As measured, MgS (Fm-3m) at ambient pressure has a volume of 17.61 Å³/atom (diffraction). Calculations on rock salt magnesium sulphide (at 15 GPa) with revTPSS yield a V/N of 15 Å³ per atom.